First-principles data

Within PBEsol, ferroelectric orthorhombic zirconium dioxide is found to have a mean atomic volume of 11.2 Å^3/atom. In the lab, ZrO2 (Pca21) shows a volume of 11.28 Å³/atom (diffraction).

Mo2S4Se2W in P3m1 (+2.25% [1-100] uniaxial strain, lateral dimensions fixed) was studied in GFN1-xTB (tight binding) (remark: doubtful: it relaxed to a cell whose proportions differ from the given one's by over 8%), where its CBM effective mass equals 0.82 m0.

Ge6SSe2Te3 in C2/m was studied in PET-OMAD-S (machine-learned potential), where its formation energy equals -0.16 eV atom⁻¹.

Within PET-MAD-S 1.6 (machine-learned potential), silicon in Ia-3 is found to have a mean atomic volume of 18.4 Å^3/atom. Measurements on it find a volume of 18.26 Å³/atom (diffraction).

Within SevenNet-0 (machine-learned potential), the zirconium vanadium nickel silicide ZrVNiSi2 in I-4m2 is found to have a mean atomic volume of 14.8 Å^3/atom.

Within r²SCAN, the barium tantalum titanium oxide Ba3TaTi2O9 in P4/mmm (under an applied pressure of 9 GPa) is found to have a DOS within ~0.4 eV of E_F of 0.181 states/eV per atom.

CN4Nb4Ta in Amm2 was studied in PBE, where its mean atomic volume equals 11.0 Å^3/atom.

Within AM05, D022 TaAl3 in I4/mmm (+2% uniaxial strain along [110]) is found to have a DOS within ~0.2 eV of E_F of 0.164 states/eV per atom and an avg. Fermi velocity v_F of 3.428 10⁵ m/s.

cubic MoC in Fm-3m was studied in SevenNet-0 (machine-learned potential), where its formation energy equals 0.03 eV atom⁻¹. Experiment gives MoC (simple hexagonal, P-6m2) a formation enthalpy of -8.4 kJ/mol (298 K).

LaHgAl3 intermetallic in I4mm was studied in LDA, where its computed band gap E_g equals 0.00 eV.

Within PBEsol, the cadmium mercury zinc selenide CdHgZn2Se4 in P3m1 (+3% equibiaxial strain in (0001)) is found to have an elastic strain energy of 12.22 meV/atom and an average in-plane stress (tensile positive) of 2.595 GPa.

Within PBE0, As3Ga2In3P2 in R3m is found to have a computed band gap E_g of 1.28 eV.

Within GFN1-xTB (tight binding), the indium gallium scandium nitride InGa4ScN6 in Cm is found to have a lowest optical phonon frequency at Γ (imaginary shown as negative) of 67.52 cm^-1.

Within PBEsol, an atomically thin sheet of Mo2S3Se (-2.4% uniaxial strain along the shortest lattice vector) (remark: doubtful) is found to have an electron affinity χ of 3.78 eV.

Within MACE-MPA-0 (machine-learned potential), ORbScSe in Pmm2 (remark: doubtful: it relaxed to a cell whose proportions differ from the given one's by over 8%) is found to have a formation energy of -1.99 eV atom⁻¹.

Within PET-MAD-S 1.6 (machine-learned potential), BiLi2O6Sb in P4/m is found to have a mean atomic volume of 11.9 Å^3/atom.

Co5Ge2Si3 in P4/mmm was studied in r²SCAN, where its DOS within ~0.2 eV of E_F equals 0.306 states/eV per atom, its DOS spin polarization near E_F equals -10.78 % and its highest spin moment of any atom equals 0.916 μ_B.

Within PBE+D3(BJ), MoS3TeW in P3m1 (+1% equibiaxial strain in (0001)) is found to have a CBM effective mass of 0.41 m0.

Within SCAN, Hf2Ag intermetallic in I4/mmm (under an applied pressure of 6 GPa) is found to have a computed band gap E_g of 0.00 eV.

Within RPBE, LaCeCu2Sn2 intermetallic in P-6m2 is found to have a computed band gap E_g of 0.00 eV.

Na2Nb2O3Se3 in R3 was studied in PBE, where its unit-cell parameter a equals 6.181 Å, its cell parameter along the c axis equals 16.87 Å, its calculated density equals 4.610 g/cm³ and its average nearest-neighbour interatomic distance equals 2.229 Å.

the ruthenium cobalt nickel silicide RuCo2NiSi8 in Pmmm (+1.5% equibiaxial strain in (001)) was studied in GFN1-xTB (tight binding), where its elastic strain energy equals 4.298 meV/atom and its average in-plane stress (tensile positive) equals 3.057 GPa.

rock-salt silicon carbide (+1% equibiaxial strain in (001)) was studied in PET-OMat-S (machine-learned potential), where its mean atomic volume equals 8.5 Å^3/atom. Experiment gives unstrained SiC (R3m) a volume of 10.33 Å³/atom (diffraction).

Within PBEsol, AuAgSn8 in C222 (-0.75% biaxial strain in the (001) plane) is found to have an average in-plane stress (tensile positive) of -0.716 GPa.

copper(II) stannate in Pca21 was studied in vdW-DF2, where its DOS within ~0.4 eV of E_F equals 0.327 states/eV per atom.

Within PET-OMat-S (machine-learned potential), Y3V3Tl2C2 in P-4m2 is found to have a compression modulus of 84 GPa.

Within rigid-ion Morse (force field), zirconium titanate in Pmma (-1.5% equibiaxial strain in (001)) is found to have a mean atomic volume of 12.8 Å^3/atom.

HfSeTe in P3m1 was studied in PBE+D3(BJ), where its mean atomic volume equals 26.5 Å^3/atom.

Within PBE, EuCo2Al9 intermetallic in P6/mmm (under an applied pressure of 10 GPa) is found to have a volume strain ε_V of -9.111 %.

AsIn2P in P3m1 was studied in PBE (remark: without LO-TO splitting), where its maximum zone-center phonon frequency (no LO-TO splitting) equals 288 cm^-1.

Within PBEsol, CuGaSi in P4/nmm (-4.5% biaxial strain in the (001) plane) is found to have a computed band gap E_g of 0.00 eV.

Within PBE, lanthanum lutetium oxide in Pnma is found to have a mean atomic volume of 14.7 Å^3/atom.